Formula & Symmetry & System & Functional & Remark & Volume [Å^3/atom] & experiment \\
\hline
tetragonal ruthenium(IV) sulfide (RuS2) & P4_2/mnm & - & LDA & - & 16.6 & RuS2 (Pa-3): volume = 14.72 Å³/atom (diffraction) \\
triclinic P8Se11O & P1 & - & MACE-MPA-0+D3(BJ) (machine-learned potential) & - & 24.6 & - \\
Ba3Ni & Cmmm & - & r²SCAN & - & 49.3 & - \\
tetragonal TaMnAl2 & P4/mmm & - & HSE06 & doubtful: it relaxed to a cell whose proportions differ from the given one's by over 8% & 15.8 & - \\
SrTiO3 & Imma & - & r²SCAN & - & 12.0 & SrTiO3 (Pm-3m): volume = 11.85 Å³/atom (diffraction) \\
orthorhombic ordered Sn0.5Ge0.5 & Amm2 & - & LDA & - & 22.1 & - \\
trigonal NiCu10Al3 & P3m1 & at 4 gigapascals & PET-OMat-S (machine-learned potential) & - & 12.1 & - \\
monoclinic TiAl5TaRe2 & Cm & - & r²SCAN & - & 15.2 & - \\
hexagonal Mo3GaC2 & P6_3/mmc & - & HSE06 & - & 12.2 & - \\
hexagonal Ti4GeC2P & P-6m2 & - & PET-MAD-S 1.6 (machine-learned potential) & - & 12.9 & - \\
rhombohedral Ga6AlP6As & R3m & at 2 gigapascals & HSE06 & - & 20.2 & - \\
rhombohedral YSc2Al2N5 & R3m & - & GGA-PBEsol & - & 10.6 & - \\